We ran rSCAN on fcc Au and found that its cell volume per atom is 17.5 Å^3/atom. Measurements on Au (Fm-3m) find a volume of 16.96 Å³/atom (diffraction).

We ran SevenNet-0 (machine-learned potential) on LaSi$_{2}$TaO$_{8}$ in No. 119 and found that its cell volume per atom is 12.1 Å^3/atom.

We ran PBE on KRuHf$_{2}$O$_{6}$ in No. 12 and found that its cell volume per atom is 15.3 Å^3/atom.

When wurtzite AlAs (+3.6% biaxial strain in the (10-10) plane) is calculated with PET-OMat-S (machine-learned potential), the cell volume per atom is 24.8 Å^3/atom. In the lab, unstrained AlAs (F-43m) shows a volume of 22.67 Å³/atom (diffraction).

We ran LDA on PbZn$_{3}$Se$_{2}$Te$_{2}$ in No. 6 and found that its cell volume per atom is 26.7 Å^3/atom.

We ran PBEsol on Sn$_{3}$Sb$_{4}$ in No. 176 (at 4.5 GPa) and found that its cell volume per atom is 24.8 Å^3/atom.

When Zn$_{6}$B$_{2}$C$_{3}$O$_{3}$ in No. 25 is calculated with MACE-MPA-0 (machine-learned potential), the cell volume per atom is 11.6 Å^3/atom.

When GeSi$_{2}$O$_{6}$ in No. 5 is calculated with PBE, the cell volume per atom is 13.2 Å^3/atom.

We ran PBEsol on BN in No. 225 and found that its cell volume per atom is 5.3 Å^3/atom. In the lab, BN (F-43m) shows a volume of 5.91 Å³/atom (diffraction).

We ran r²SCAN on Nb$_{2}$CN in No. 25 and found that its cell volume per atom is 11.2 Å^3/atom.

We ran PBEsol on TlGaPAs in No. 156 and found that its cell volume per atom is 24.8 Å^3/atom.

When GeSi$_{4}$C$_{5}$ in No. 156 is calculated with PET-MAD-S 1.6+D3(BJ) (machine-learned potential), the cell volume per atom is 10.6 Å^3/atom.

When MgZn$_{3}$S$_{4}$ in No. 6 (+2.4% uniaxial strain along [010]) is calculated with PBEsol, the cell volume per atom is 20.2 Å^3/atom.

When tetragonal ZrO$_{2}$ (-1.6% uniaxial strain along [100]) is calculated with rigid-ion Morse (force field), the cell volume per atom is 10.9 Å^3/atom. Experiment gives unstrained ZrO2 (P42/nmc) a volume of 11.13 Å³/atom (diffraction).

We ran SevenNet-l3i5 (machine-learned potential) on Si$_{2}$GeSn in No. 156 (+1.6% biaxial strain in the (11-20) plane) and found that its cell volume per atom is 25.0 Å^3/atom.

When Nb$_{4}$CAs$_{3}$ in No. 156 is calculated with PET-MAD-S 1.6 (machine-learned potential), the cell volume per atom is 16.0 Å^3/atom.

We ran PBEsol on matlockite (PbFCl) (-1.5% biaxial strain in the (001) plane) and found that its cell volume per atom is 19.5 Å^3/atom. Experiment gives unstrained PbFCl (P4/nmm) a volume of 20.31 Å³/atom (diffraction).

When NaTi$_{2}$CAs in No. 99 is calculated with MACE-MPA-0 (machine-learned potential), the cell volume per atom is 19.9 Å^3/atom.

When In6Se7 in P21/m (+2% uniaxial strain along [100]) is calculated with PET-OMAD-S (machine-learned potential), the cell volume per atom is 25.5 Å^3/atom. In the lab, unstrained In6Se7 (P21) shows a volume of 25.55 Å³/atom (diffraction).

We ran PBE on Sb$_{2}$AlP$_{2}$As in No. 156 and found that its cell volume per atom is 30.6 Å^3/atom.

When Sn3GeO8 in Cmmm is calculated with MACE-MPA-0+D3(BJ) (machine-learned potential), the cell volume per atom is 11.6 Å^3/atom.

We ran GFN1-xTB (tight binding) on SbGa3PAs3 in Pm and found that its cell volume per atom is 22.9 Å^3/atom.

When Fe$_{2}$CoPtNi$_{4}$ in No. 25 is calculated with EAM (force field), the cell volume per atom is 11.4 Å^3/atom.

We ran r²SCAN on Re$_{3}$Ir in No. 139 and found that its cell volume per atom is 14.6 Å^3/atom.